tetragonal Pb4CdTe5 (lead cadmium telluride) in I4/m, #87, (110) surface, 14.2 Å thick film / HSE / calculated smallest direct gap: 1.409 eV
(10-10) wurtzite CdSe surface, 11.2 Å thick film / HSE06@PBE / calculated smallest direct gap: 1.935 eV [measured: bulk CdSe (P63mc): band gap 1.74 eV (300 K)]
monoclinic InGaAlAs3 (indium gallium aluminum arsenide) in Cm, #8, (010) surface, 8.2 Å thick film / revPBE / calculated smallest direct gap: 1.373 eV
rhombohedral PbAs2Se2Te2 in R-3m, #166 / rVV10 / calculated smallest direct gap: 0.170 eV
trigonal Mg2SrCO in P3m1, #156 / HSE / calculated smallest direct gap: 0.228 eV
(10-10) wurtzite SiGe surface in P63mc, #186, 10.1-Å-thick slab passivated with hydrogen / GGA-PBEsol / calculated smallest direct gap: 0.733 eV
wurtzite BP in P63mc, (10-10) surface, 16.6 Å film / GGA-PBE / calculated smallest direct gap: 1.395 eV [measured: BP (F-43m): smallest direct gap 4.25 eV (film, photo- and electroreflectance)]
AlAs (aluminum arsenide), (110) surface, 16.2 Å thick film / HSE06@PBE / calculated smallest direct gap: 2.251 eV [measured: bulk AlAs (F-43m): smallest direct gap 3.01 eV (300 K)]